Calculated properties

[DFT-r2SCAN] TiOCl [#59]: formation energy from the elements = -2.63 eV atom⁻¹ [observed: formation enthalpy = -184.2 kcal/mol (298 K)]
[DFT-HSE06] zinc-blende SiC: cell volume per atom = 10.3 Å³ per atom [observed: volume = 10.35 Å³/atom (diffraction)]